r2SCAN gives KScNb2O6 (Amm2) an enthalpy of formation of -2.8 eV atom⁻¹. PET-MAD-S 1.6 (machine-learned potential) predicts that HfWO5 (Pmn21) (-1% biaxial strain in the (010) plane) has an average volume per atom of 14 Å³/atom. PET-OMat-S (machine-learned potential) gives olivine LiMnPO4 (remark: not the ground state) an average volume per atom of 11 Å³/atom. In the lab, it shows a volume of 10.81 Å³/atom (diffraction). PBE+D3(BJ) gives TaSSe (P2/m) a ρ of 7.951 g/cm³ and an average nearest-neighbor distance of 2.508 angstrom. GW (G₀W₀@PBE) predicts that WS2 (P63/mmc) (+3% biaxial strain in the (0001) plane) (remark: doubtful: the step to a band edge, which was taken from another method's bands, may not hold here) has a calculated energy band gap of 1.1 eV. Experimentally, unstrained WS2 (layer-type, P63/mmc) has a band gap of 1.35 eV. SevenNet-0 (machine-learned potential) predicts that Zr2SiN4 (Cc) has an arithmetic mean of the Voigt and Reuss shear moduli of 68.57 GPa, a Hill Young's modulus E_H of 178.6 GPa, a Poisson's ratio (Voigt–Reuss–Hill average) of 0.302, an aggregate compressional wave velocity V_P of 6.855 km/s, a transverse sound velocity v_t of the polycrystalline aggregate of 3.651 km/s and a Debye temperature derived from elastic moduli of 526.2 K. MACE-MPA-0 (machine-learned potential) gives Nb2AsP (Imm2) (-1% uniaxial strain along [100]) (remark: without LO-TO splitting) a highest phonon wavenumber at q = 0 (without LO–TO splitting) of 295 1/cm. vdW-DF predicts that TiSi2C2Sn (P3m1) (remark: doubtful) has a spin polarization P close to the Fermi level of 30.23 %. PBE gives W4Se5Te3 (Cm) (+5.4% shear strain between [100] and [010]) (remark: doubtful) a hole effective mass (harmonic mean over directions) of 0.963 mₑ. AM05 predicts that NbOSe (Cmmm) has an average volume per atom of 16 Å³/atom. GW (G₀W₀@PBE) predicts that K2PdCl4 (P4/mmm) (+1.5% biaxial strain in the (001) plane) has a calculated direct gap E_g,dir of 4.025 eV. When unstrained K2PdCl4 (P4/mmm) is measured, the optical gap is 1.83 eV (single crystal, 8 K, optical absorption). HSE06 gives W3MoS5Se3 (P3m1) a calculated energy band gap of 1.3 eV. optB88-vdW gives ScSbSe2Te (R3m) a bulk modulus K of 36 GPa. PBE gives AsNbO4 (P-4m2) (on the lattice of SbNbO4) a N(E) within ~0.2 eV of E_F of 0.058 states/eV per atom. PET-MAD-S 1.6 (machine-learned potential) gives WMo2N3 (C2/m) a bulk modulus K of 311 GPa. PET-OMAD-S (machine-learned potential) gives Al3As2Sb (Imm2) (remark: without LO-TO splitting) a highest phonon wavenumber at q = 0 (without LO–TO splitting) of 346 1/cm. PBE predicts that Ru (+0.5% biaxial strain in the (0001) plane) has a N(E) within ~0.2 eV of E_F of 0.776 states/eV per atom and a Fermi-surface average of v_F of 6.979 10⁵ m/s. LDA predicts that L12-ordered Fe3Pt has a magnetic moment per atom of 1.5 μB per atom. When it is measured, the saturation moment per atom is 2.15 μB. r2SCAN predicts that Ga2AlBN4 (P-6m2) (remark: doubtful: it includes the strain energy of another functional's geometry) has an enthalpy of formation of -0.1 eV atom⁻¹. PBE gives TiSi (Cmmm) (-1.5% biaxial strain in the (001) plane) a unit-cell parameter a of 3.599 angstrom, a b lattice parameter of 4.125 angstrom, a unit cell dimension c of 3.859 angstrom, a ρ of 4.403 g/cm³, an average nearest-neighbor distance of 2.638 angstrom and a shortest Si nearest-neighbour distance of 2.638 angstrom. Measurements on unstrained TiSi (Pnma) find a density of 4.21 g/cm³ (X-ray). PBE+D3(BJ) gives Sb2Te3 (R-3m) (+3% biaxial strain in the (0001) plane) a strain perpendicular to the (0001) plane of -3.197 %. MACE-MPA-0 (machine-learned potential) gives SnZn5S3Se3 (P3m1) an enthalpy of formation of -0.6 eV atom⁻¹. PET-OMat-S+D3(BJ) (machine-learned potential) predicts that MoSeTe (P3m1) (-1.5% biaxial strain in the (0001) plane) has an average volume per atom of 21 Å³/atom. r2SCAN predicts that AlAs has a ρ of 3.700 g/cm³, an average nearest-neighbor distance of 2.458 angstrom, a unit-cell parameter a of 5.677 angstrom and a ⟨d⟩ from the As site to its 4 NNs of 2.458 angstrom. As measured, AlAs (F-43m) has a density of 3.76 g/cm³ (zincblende) and a = 5.661 Å (zincblende, 298 K). PET-OMAD-S (machine-learned potential) gives InGaSe2 (I222) (+2.4% biaxial strain in the (001) plane) a strain-induced change in total energy of 5.662 meV/atom and a mean biaxial stress (tension positive) of 1.488 GPa. PET-OMat-S+D3(BJ) (machine-learned potential) gives CdHgZnSe3 (P3m1) an average volume per atom of 27 Å³/atom. PW91 gives In2GaAlSbAs3 (Pmm2) (+2% uniaxial strain along [010], other dimensions held) a strain-induced change in total energy of 2.823 meV/atom and a σ (uniaxial, tension positive) of 1.705 GPa. PBE gives VMoN2 (P3m1) (P3m1 order with 19% unlike pairs) an average volume per atom of 9 Å³/atom. LDA predicts that Re2OsB2 (P4/mbm) has a N(E) within ~0.2 eV of E_F of 0.583 states/eV per atom. r2SCAN predicts that Ba2GaTaO6 (P4/mmm) has an average volume per atom of 13 Å³/atom. MACE-MPA-0 (machine-learned potential) gives GeZnO2 (Pmn21) (remark: without LO-TO splitting) a highest phonon wavenumber at q = 0 (without LO–TO splitting) of 567 1/cm. PBE gives ScBi2RuO6 (R3) an average volume per atom of 13 Å³/atom.